Calculated properties

- CMoNTi (R3m): r2SCAN meta-GGA volume per atom 10.0 Å3/atom
- 2H-Se2W, biaxially strained by -1% in the (0001) plane: optB88-vdW volume per atom 21.0 Å3/atom; vs lab value: unstrained Se2W (P63/mmc): volume = 20.26 Å³/atom (diffraction)
- MnFePt6 intermetallic (Fm-3m): PET-OMat-S (machine-learned potential) (remark: not the ground state) volume per atom 15.0 Å3/atom
- SiIn (I-4m2): PW91 volume per atom 21.6 Å3/atom
- GeBiSbSe4 (I-4m2): PET-OMAD-S (machine-learned potential) volume per atom 25.9 Å3/atom
- B2K3NbO12Ta2 (Amm2): DFT (PBEsol) volume per atom 13.1 Å3/atom
- AlGaNP (R3m): DFT (PBE) volume per atom 15.9 Å3/atom
- ordered Hf0.25Zr0.25Ti0.5Si (Pmmm), pressure: 12 GPa: PET-OMAD-S (machine-learned potential) volume per atom 14.4 Å3/atom